First-principles data

Mo₂In₃Sb (Fmm2); HISS (remark: without LO-TO splitting); highest Γ-point phonon frequency 257 cm⁻¹
RuPtO₄ (Cmmm); r²SCAN (remark: without LO-TO splitting); highest Γ-point phonon frequency 734 cm⁻¹
TlTeH (P1̄), ε_biax = +0.8% in the (100) plane; r²SCAN+rVV10 (remark: without LO-TO splitting); highest Γ-point phonon frequency 4337 cm⁻¹
Ba₃P₂O₂Se₆ (P3̄m1); r²SCAN (remark: without LO-TO splitting); highest Γ-point phonon frequency 1082 cm⁻¹
α-Pt₂Si, ε_biax = +2.4% in the (100) plane; BLYP (remark: without LO-TO splitting); highest Γ-point phonon frequency 272 cm⁻¹
quartz-type GeO₂, ε_biax = +3% in the (0001) plane; DFT-LDA (remark: without LO-TO splitting); highest Γ-point phonon frequency 927 cm⁻¹; vs lab value: unstrained GeO2 (P3121): highest zone-centre phonon = 960 cm⁻¹ (Raman)
La₂Mn₂O₃Te₂ (I4/mmm); HSE (remark: without LO-TO splitting); highest Γ-point phonon frequency 443 cm⁻¹
CdHg2Te3 (P3m1); GGA-PBEsol (remark: without LO-TO splitting); highest Γ-point phonon frequency 146 cm⁻¹
ordered Sn₀.₅Si₀.₅P (I4̄2d), at the lattice parameters of ZnSiP₂; PET-MAD-S 1.6 (machine-learned potential) (remark: without LO-TO splitting); highest Γ-point phonon frequency 584 cm⁻¹
Ba₂TiMnSe₆ (P3̄m1); GGA-PBEsol (remark: not the ground state; without LO-TO splitting); highest Γ-point phonon frequency 289 cm⁻¹
Pb₆CdSTe₆ (R3m), ε_biax = +1.5% in the (0001) plane; HSE (remark: without LO-TO splitting); highest Γ-point phonon frequency 185 cm⁻¹
GaAl2P2Sb (I-4m2); PET-MAD-S 1.6+D3(BJ) (machine-learned potential) (remark: without LO-TO splitting); highest Γ-point phonon frequency 416 cm⁻¹